| Crystal | Space group | System | Method | Volume per atom [Å³/atom] | experiment |
|---|---|---|---|---|---|
| ScSbTe3 | Cm, #8 | 1 GPa | LDA | 27.9 | - |
| MoWO5 | I4mm, #107 | 3 GPa | GGA-PBE | 17.6 | - |
| Zn5Se2Te3 | R3m | - | GGA-PBEsol | 25.7 | - |
| AlB2N2P | Cm | -0.5% biaxial strain in the (001) plane | r2SCAN+D3(BJ) | 11.1 | - |
| TiSi7C8 | P3m1, #156 | biaxially strained by -1.5% in the (0001) plane | LDA | 10.2 | - |
| Ho2Ni14Sn3 | R-3m | - | GGA-PBE | 14.2 | - |
| Cr2O3 | R-3c, #167 | - | PET-OMat-S (machine-learned potential) | 10.3 | volume 9.64 Å³/atom (298 K, diffraction) |
| GeHf5N8 | I-4, #82 | - | LDA | 12.4 | - |
| GeSi4C5 | R3m, #160 | 1 GPa | GFN1-xTB (tight binding) | 12.1 | - |
| Eu3Au8Sn4 | P63mc, #186 | - | PBE+U | 23.7 | - |
| LuCoGa5 | P4/mmm, #123 | -3% uniaxial strain parallel to [001] | GGA-PBE | 16.8 | - |
| CdSnO2 | P4/nmm, #129 | - | rev-vdW-DF2 | 20.1 | - |
| β-quartz SiO2 | - | - | PET-OMAD-S (machine-learned potential) | 13.9 | volume 13.23 Å³/atom (diffraction) |
| YSc2N3 | P-3m1, #164 | +0.8% uniaxial strain parallel to [1-100] | GGA-PBE | 12.6 | - |
| Mn3O2F4 | Pmn21, #31 | - | GGA-PBE | 11.8 | - |
| Bi2WTe6 | R-3 | at 1.5 GPa | MACE-MPA-0 (machine-learned potential) | 31.6 | - |
| cubic perovskite CsCaF3 | Pm-3m, #221 | biaxially strained by -1% in the (001) plane | MACE-MPA-0+D3(BJ) (machine-learned potential) | 18.7 | - |
| Na3Bi2PS6 | P-3m1, #164 | - | GGA-PBEsol | 22.1 | - |
| InAlO3 | Pm-3m, #221 | - | MACE-MPA-0 (machine-learned potential) | 10.4 | - |
| AgO4I | I-42m | - | PBE+D3(BJ) | 16.2 | AgO4I (I41/a): volume 14.51 Å³/atom (diffraction) |
| Cu2In2S3Se | C2, #5 | - | GGA-PBEsol | 21.5 | - |
| Cd6S3SeTe2 | Pmm2, #25 | - | MACE-MPA-0 (machine-learned potential) | 30.1 | - |
| WPt2Te6 | C2/m, #12 | - | GGA-PBEsol | 25.0 | - |
| CaF2-type CoSi2 | - | - | GGA-PBEsol | 12.5 | volume 12.87 Å³/atom (diffraction) |
| 15R-SiC | - | biaxially strained by -0.5% in the (0001) plane | r²SCAN | 10.2 | unstrained SiC (P3m1): volume 10.34 Å³/atom (diffraction) |
| CdI2-type PtO2 | - | - | LDA | 10.7 | - |
| MgZnSe2 | R3m, #160 | - | LAK | 25.1 | - |
| WMo3 | C2/m, #12 | biaxially strained by -0.5% in the (010) plane | GGA-PBEsol | 15.4 | - |
| LaBiAl2O6 | P4/nbm | - | r²SCAN | 10.8 | - |
| Li2Ga2SeTe3 | Fmm2 | - | GGA-PBEsol | 24.4 | - |
| L12 AuCu3 | Pm-3m | - | GGA-PBE | 13.5 | volume 13.08 Å³/atom (diffraction) |
| MgPb2S2Se | Immm, #71 | biaxially strained by -3.6% in the (001) plane | revPBE | 24.4 | - |